Computed values

trigonal GeTi3O8 (space group No. 149), ε_[0001] = -1.5%, uniaxial | PET-OMat-S+D3(BJ) (machine-learned potential) (remark: without LO-TO splitting) | ω_max(Γ) 1021 1/cm
t-HfO2, under biaxial strain of -0.5% in the (001) plane | PBEsol (remark: without LO-TO splitting) | ω_max(Γ) 685 1/cm [measured: unstrained HfO2 (P21/c): highest zone-centre phonon 773 cm⁻¹ (Raman scattering)]
VS2, two-dimensional crystal, uniaxial ΔL/L_0 = +1.5% along the in-plane direction orthogonal to a shortest lattice vector | PBEsol (remark: without LO-TO splitting) | ω_max(Γ) 448 1/cm
trigonal ordered Si0.5Ge0.5 (space group No. 164), under biaxial strain of +0.8% in the (11-20) plane | Tersoff (force field) (remark: without LO-TO splitting) | ω_max(Γ) 501 1/cm [measured: Si0.5Ge0.5 (diamond-type random alloy, Fd-3m): highest zone-centre phonon 490 cm⁻¹ (film, 300 K, Raman scattering)]
rhombohedral GePb9 (space group No. 160) | MACE-MPA-0 (machine-learned potential) (remark: without LO-TO splitting) | ω_max(Γ) 154 1/cm
cubic KNbCl6 (space group No. 216), under biaxial strain of +0.8% in the (001) plane | PBE+D3(BJ) (remark: without LO-TO splitting) | ω_max(Γ) 361 1/cm
orthorhombic TiTa2W2C5 (space group No. 44) | PET-OMat-S (machine-learned potential) (remark: without LO-TO splitting) | ω_max(Γ) 653 1/cm
cubic YPb3 (space group No. 221), under an applied pressure of 10 GPa | PBEsol (remark: without LO-TO splitting) | ω_max(Γ) 159 1/cm
monoclinic ordered ZrNbSi1.5Ge0.5 (space group No. 6) | PET-MAD-S 1.6 (machine-learned potential) (remark: without LO-TO splitting) | ω_max(Γ) 427 1/cm
orthorhombic Ti2WVO8 (space group No. 65) | SevenNet-l3i5 (machine-learned potential) (remark: not the ground state; without LO-TO splitting) | ω_max(Γ) 724 1/cm
tetragonal ordered CdS0.5Te0.5 (space group No. 115) | PBE (remark: without LO-TO splitting) | ω_max(Γ) 218 1/cm
cubic NiHg4 (space group No. 229), under an applied pressure of 1.5 GPa | PBEsol (remark: without LO-TO splitting) | ω_max(Γ) 231 1/cm
Sn3Si3N8 (space group Pm) | PET-OMat-S (machine-learned potential) (remark: without LO-TO splitting) | ω_max(Γ) 950 1/cm
Ni2CuSn (space group Amm2) | PBE (remark: without LO-TO splitting) | ω_max(Γ) 240 1/cm
trigonal Cd2MgSeTe2 (space group No. 156) | PBE (remark: without LO-TO splitting) | ω_max(Γ) 282 1/cm
NbWS4, two-dimensional crystal, in-plane strain: +2.4%, biaxial | r2SCAN (remark: without LO-TO splitting) | ω_max(Γ) 392 1/cm
rock-salt YAs | PET-OMat-S (machine-learned potential) (remark: without LO-TO splitting) | ω_max(Γ) 164 1/cm
GaN (space group Fmm2), at 1.5 GPa | GFN1-xTB (tight binding) (remark: doubtful: it relaxed to a cell whose proportions differ from the given one's by over 8%; without LO-TO splitting) | ω_max(Γ) 530 1/cm [measured: GaN (F-43m) at ambient pressure: highest zone-centre phonon 552 cm⁻¹]
hcp Au (space group No. 194) | MACE-MPA-0 (machine-learned potential) (remark: without LO-TO splitting) | ω_max(Γ) 129 1/cm
TiPtSi (space group F-43m), -2.4% biaxial strain in the (001) plane | PBE (remark: without LO-TO splitting) | ω_max(Γ) 305 1/cm
2H-SnS2 (space group P-3m1) | revPBE+D3(BJ) (remark: without LO-TO splitting) | ω_max(Γ) 338 1/cm [measured: highest zone-centre phonon 339 cm⁻¹ (single crystal, room-temperature far-infrared reflectivity)]
monoclinic IrPt7Si8 (space group No. 6) | MACE-MPA-0 (machine-learned potential) (remark: without LO-TO splitting) | ω_max(Γ) 384 1/cm
ordered GaTe0.5Se0.5, two-dimensional crystal, in-plane strain: +3%, biaxial | MACE-MPA-0 (machine-learned potential) (remark: without LO-TO splitting) | ω_max(Γ) 249 1/cm
monoclinic ordered Zr0.5Hf0.5O2 (space group No. 13) | PET-MAD-S 1.6 (machine-learned potential) (remark: without LO-TO splitting) | ω_max(Γ) 783 1/cm
cubic V3InN4 (space group No. 221) | PBE (remark: not the ground state; without LO-TO splitting) | ω_max(Γ) 643 1/cm
rhombohedral Na4TiSiF12 (space group No. 166) | MACE-MPA-0 (machine-learned potential) (remark: without LO-TO splitting) | ω_max(Γ) 760 1/cm
rhombohedral ordered ZnSe0.5Te0.5 (space group No. 160), ε_[0001] = -2%, uniaxial | RPBE (remark: without LO-TO splitting) | ω_max(Γ) 206 1/cm
tetragonal ordered Ge0.25Si0.75 (space group No. 115), under biaxial strain of -3% in the (001) plane | Tersoff (force field) (remark: without LO-TO splitting) | ω_max(Γ) 540 1/cm [measured: Ge0.25Si0.75 (diamond-type random alloy, Fd-3m): highest zone-centre phonon 502 cm⁻¹ (film, 300 K, Raman scattering)]
cubic PtAl (space group No. 221), using the NiAl cell parameters | PET-OMat-S (machine-learned potential) (remark: without LO-TO splitting) | ω_max(Γ) 352 1/cm
MgZn3Se4 (space group P3m1) | r²SCAN+D3(BJ)-ATM (remark: without LO-TO splitting) | ω_max(Γ) 326 1/cm
monoclinic ordered Ge0.75Si0.25 (space group No. 12), ε_[001] = +1%, uniaxial | r2SCAN (remark: without LO-TO splitting) | ω_max(Γ) 466 1/cm
TaWCo6 (space group Fm-3m) | MACE-MPA-0 (machine-learned potential) (remark: without LO-TO splitting) | ω_max(Γ) 256 1/cm